DFT results

SCAN run on Mo1 O12 W3 in Pm, no. 6 finished: calculated smallest direct gap = 1.646 eV
HSE06 hybrid DFT run on Cd3 Mg2 S5 in Imm2, no. 44, -1% biaxial strain parallel to (100) finished: calculated smallest direct gap = 2.859 eV
HSE06 hybrid DFT run on silica (SiO2) in C222_1, no. 20 finished: calculated smallest direct gap = 7.481 eV; vs observed: SiO2 (P42/mnm): optical gap = 8.75 eV (single crystal, 290 K, optical absorption threshold)
HSE06 hybrid DFT run on Ba1 Se4 W1 in I4_1/amd, no. 141, +2% biaxial strain parallel to (001) finished: calculated smallest direct gap = 1.800 eV
DFT-LDA run on gallium niobate (GaNbO4) in C2/m, no. 12 finished: calculated smallest direct gap = 3.752 eV
PBEsol+D3(BJ) run on O6 Pb1 Sn2 Sr1 in R3, no. 146, ε_[0001] = -1.6%, uniaxial finished: calculated smallest direct gap = 2.503 eV
r²SCAN0 run on As1 Ga4 N1 P2 in R3m, no. 160 finished: calculated smallest direct gap = 0.474 eV
DFT (PBEsol) run on Hg3 S2 Se1 in C2/c, no. 15, in the unit cell of Pb3S2Se finished: calculated smallest direct gap = 0.264 eV
GW (G0W0 from HSE06) run on Al2 Ga2 N5 Sc1 in R3m, no. 160, +1% equibiaxial strain in (0001), other strain components zero finished: calculated smallest direct gap = 4.054 eV
HSE06 hybrid DFT run on Ca1 F6 Ge1 in R-3, no. 148, in the unit cell of SrGeF6 (remark: doubtful) finished: calculated smallest direct gap = 8.360 eV
DFT (PBEsol) run on Mg3 S4 Zn1 in R-3m, no. 166 finished: calculated smallest direct gap = 2.063 eV
DD-r²SCANH run on Ca1 Hg1 O2 in R-3m, no. 166, ε_[11-20] = +3%, uniaxial finished: calculated smallest direct gap = 5.264 eV